Compound & Space group & experiment & Theory & Remark & Result \\
\hline
U3CS & Cmcm & - & r²SCAN & - & largest atomic magnetic moment 2.03 Bohr magnetons; saturation magnetization 0.00 T; spin polarization ratio at the Fermi energy (absolute value) 0.0 %; min(E$_{non}$-FM) − E$_{FM}$ -47 meV per magnetic atom \\
Fe3O5 & C2/m & - & r²SCAN & - & largest atomic magnetic moment 3.77 Bohr magnetons; saturation magnetization 0.00 T \\
rhombohedral CrSiTe$_3$ & R$\bar{3}$, No. 148 & ordered moment 2.86 μB (layered rhombohedral, single crystal, for Cr, 2 K, dc magnetization), saturation moment per atom 0.572 μB (single crystal, 2 K, SQUID magnetometry) & r²SCAN & the magnetic order is undecided & largest atomic magnetic moment 3.22 Bohr magnetons; saturation magnetization 0.24 T; min(E$_{non}$-FM) − E$_{FM}$ 1 meV per magnetic atom \\
monoclinic CuFeO$_5$P & C2/c, No. 15 & - & r²SCAN+rVV10 & - & largest atomic magnetic moment 3.90 Bohr magnetons; saturation magnetization 0.00 T; min(E$_{non}$-FM) − E$_{FM}$ -87.2 meV per magnetic atom \\